DFT results

At the Stillinger-Weber (force field) level, Hg3ZnSe4 [Amm2] shows a bulk modulus of 56 GPa.

According to DFT (r2SCAN), Ge5Si5C4 [R3m] has a computed band gap of 0.0 eV.

At the HISS level, Co2Pd2Fe [I4mm] shows a net moment of 1.5 μB/atom.

At the rVV10 level, C25H23NSe [C2] (remark: doubtful) shows a hole mass (harmonic mean over directions) of 6.095 m_e.

According to DFT (PBEsol), V3WTi2C6 [P-3m1] has an elastic constant C33 of 551.6 GPa, an elastic constant C44 of 237.2 GPa, a Poisson's ratio (Hill average) of 0.225, a longitudinal speed of sound in a polycrystal of 8.951 km/s, a transverse speed of sound in a polycrystal of 5.331 km/s and an elastic Debye temperature of 833.7 K.

According to DFT (r2SCAN), NbAu5 [Cmmm] (-1% biaxial strain in the (001) plane) has a lattice constant a of 4.350 Å, a lattice constant b of 11.86 Å, a lattice constant c of 4.089 Å, a density of 16.97 g/cm³, a mean distance to the nearest neighbour of 2.818 Å and a shortest distance from Nb to its first shell of neighbours of 2.818 Å.

At the rVV10 level, C5H5Cl3GaN [P2_1/c] shows an energy of formation of -0.5 eV/atom.

Measurements on C4H9NO2S (P-1) find a volume of 8.89 Å³/atom (255 K, diffraction). According to r2SCAN+D3(BJ)-ATM, C4H9NO2S [P-1] has a volume of 9 Å³/atom.